Benchmark for C14H22Cl4N4 (P-1)

Volume
- calculated, r2SCAN+rVV10: 10.01 Å³/atom
- lab: 10.45 Å³/atom (295 K, diffraction)
- lab: 10.56 Å³/atom (295 K, diffraction)